a fit to the RPA's screening (on r2SCAN's bands) run on NaBa₄Lu₃H₆O₆ [R3̄] finished: screening parameter μ = 1.28 Å⁻¹
r²SCAN run on Mg₃Pt₃Au₂B [Pmc2₁] finished: bulk modulus B_0 = 135 GPa
HSE06 run on Ca₁₅PoS₁₄ [P6₃/mmc] finished: computed direct band gap = 2.01 eV
r²SCAN run on KLiBa₂Ge₄Te [P4̄2m] finished: electronic dielectric permittivity ε_el (r2SCAN meta-GGA) = 7.62
r²SCAN run on Cu24Al7Sb [Pm-3m], dilute Sb solute finished: dopant solution energy = 0.90 eV, dopant ΔH_sol at saturation = 0.90 eV, volume change per dopant atom = 8.8 Å³, dopant–vacancy binding energy = 0.35 eV
r²SCAN run on WPt₂ [Cmcm], (021)-oriented surface finished: electron work function = 5.34 eV
LAK run on Sc₂NbN₃ [I4/mmm] finished: total magnetic moment per atom = 0.00 μB/atom
HSEsol run on MgBeSi₂P₄ [Pc] finished: formation enthalpy = -0.43 eV atom⁻¹
r2SCAN+D4 run on SbO(AsO4) [P212121] finished: V/N = 14.1 A^3/atom [experiment: volume = 14.04 Å³/atom (diffraction)]
r²SCAN run on MoCr₃C₂N₂ [Fmm2] finished: formation enthalpy = -0.25 eV atom⁻¹
r²SCAN run on manganese arsenide [P6₃/mmc], (101̄3)-oriented surface finished: electron work function = 4.48 eV
r²SCAN run on beta-thallium tellurite finished: V/N = 21.5 A^3/atom [experiment: Tl2TeO3 (Pban): volume = 20.07 Å³/atom (diffraction)]
r²SCAN run on SmMgCu [P-62m], (11-21) surface finished: surface energy σ = 1.04 J m⁻²
r²SCAN run on La₂Mg₃Si₃O₁₂ [I4₁/acd] finished: total magnetic moment per atom = 0.00 μB/atom
r²SCAN run on Ta3Ni4Si4 [Immm] finished: bulk modulus B_0 = 228 GPa
the study of a defect (r2SCAN, against HSE06's band edges) run on ScIn5GaAl5TeS17 [P1], Be on Al's site finished: defect formation energy at mid-gap under the most favorable growth conditions = 0.85 eV
HSE06 run on TlSc3O5 [Pnma] finished: V/N = 14.2 A^3/atom
r²SCAN run on Ba₃MgSi₂O₈ [C2/c], no spin finished: ρ_calc = 5.17 g/cc, cohesion energy = 6.05 eV atom⁻¹
r²SCAN run on Mg₃Cu₂Al [Fd3̄m], (100)-oriented surface finished: surface energy σ = 1.23 J m⁻²
r2SCAN+rVV10 run on Sr₃SnO [P6₃/mmc] finished: formation enthalpy = -1.71 eV atom⁻¹
r²SCAN run on LaCoN2 [P4/nmm] finished: shear modulus = 56 GPa, Young's modulus E = 149 GPa
r²SCAN run on anti-bixbyite magnesium nitride finished: ρ_calc = 2.74 g/cc, energy above the convex hull of competing phases = -366 meV atom⁻¹, cohesion energy = 3.86 eV atom⁻¹ [experiment: density = 2.71 g/cm³ (specific gravity), cohesive energy = 439.58 kcal/mol (0 K)]
r²SCAN run on In₂SeS₂ [R3̄m] finished: bulk modulus B_0 = 28 GPa
r2SCAN+rVV10 run on BiSb₃S₆ [Pmc2₁] finished: hydrogenic acceptor binding energy = 4.8 meV, orbit radius of an acceptor-bound hole in the hydrogenic model = 26.8 Å, hydrogenic donor ionization energy E_D = 1.8 meV, hydrogenic donor radius = 65.2 Å, static permittivity ε_s in the screened Coulomb potential of a point charge = 60.8